First-principles data

According to GW (G0W0 from PBEsol), LaCuOSe (P4/nmm) (+2% biaxial strain in the (110) plane) has a calculated smallest direct gap of 2.081 eV. Measurements on unstrained LaCuOSe (tetragonal, P4/nmm) find a band gap of 2.82 eV (direct).
At the PBEsol level, a sheet of As2BiSbSe3Te3 (remark: doubtful) shows an electron affinity of 4.69 eV.
According to PBEsol, the cobalt nickel silicide Co4NiSi10 (I4/mmm) (-3% equibiaxial strain in (110)) has an energy relative to the unstrained cell of 15.95 meV/atom and a mean in-plane stress, positive in tension of -6.904 GPa.
At the PBEsol level, the scandium indium gallium nitride Sc2InGa2N5 (R3m) shows a formation energy of -0.84 eV/atom.
At the PBE level, intermetallic LaFe2GaSn2 (P21/m) shows a volume of 19.8 Å³/atom.
At the HSE06@PBE level, a sheet of MoS7TeW3 (+2.4% equibiaxial in-plane strain) (remark: doubtful) shows an electron affinity of 3.73 eV.
At the PBE level, K2NaCrF6 (Fm-3m) shows a net magnetic moment of 0.30 μB/atom.
At the LDA level, Cs2HgS2 (Pbam) shows a volume of 32.9 Å³/atom.
At the HSE06@PBE level, HfO8Si3 (C2/m) (+0.75% shear deformation between [010] and [100]) shows a calculated smallest direct gap of 5.513 eV.
At the PBE0@PBE level, a sheet of AsSbSTe2 shows a calculated smallest direct gap of 1.861 eV.
At the PBE0@PBE level, the bismuth gallium thallium oxide Bi2GaTlO6 (P-6m2) shows a calculated band gap of 2.76 eV.
At the PET-OMat-S (machine-learned potential) level, the thorium ruthenium silicide ThRu3Si2 (P6/mmm) (+3% equibiaxial strain in (11-20)) shows a volume of 17.1 Å³/atom.
According to r²SCAN, N2SbV6 (P312) (remark: doubtful: it includes the strain energy of another functional's geometry) has a formation energy of -0.31 eV/atom.
According to GW (G0W0 from PBE), ordered GaP0.25As0.75 (Cm) has a calculated band gap of 1.23 eV. In experiments on GaP0.25As0.75 (alloy, F-43m), the band gap is 1.72 eV (film, photoluminescence).
According to LDA, stannous oxide (Pmn21) has a lowest optical phonon at the zone centre (negative if imaginary) of 100.1 cm⁻¹.
According to SevenNet-0+D3(BJ) (machine-learned potential), stannic oxide (P6222) has a volume of 23.0 Å³/atom. As measured, SnO2 (P42/mnm) has a volume of 11.91 Å³/atom (diffraction).
According to PBE, the indium gallium selenide InGaSe3 (C2/m) has a formation energy of -0.45 eV/atom.
According to PBEsol, the magnesium cadmium zinc oxide MgCd2ZnO4 (R3m) has a calculated smallest direct gap of 0.255 eV.
According to PBE, the thallium zinc bromide Tl2ZnBr4 (P21) (remark: without LO-TO splitting) has a highest zone-center phonon frequency of 221 cm-1.
At the LDA level, ordered PtS0.5Se1.5 (P-1) (remark: doubtful: it includes the strain energy of another functional's geometry) shows an energy relative to the Pm order of 0.202 meV/atom.
At the PBE level, GaSBr (Pmmn) shows a hole mass (harmonic mean over directions) of 0.709 m_e.
At the rev-vdW-DF2 level, ordered In0.5Ga0.5Se (P3m1) ([11-20] axis strained uniaxially by +1.5%) shows an energy relative to the unstrained cell of 1.120 meV/atom and a uniaxial stress, positive in tension of 0.917 GPa.
At the PBE level, As2C2HfTa3 (P3m1) shows a density of 12.51 g/cm³, a mean distance to the nearest neighbour of 2.398 Å, a lattice constant a of 3.206 Å, a lattice constant c of 13.35 Å and a mean distance from the As site to its 6 nearest neighbours of 2.676 Å.
According to PET-OMat-S (machine-learned potential), intermetallic Pd7Cu3 (C2) has a formation energy of -0.05 eV/atom.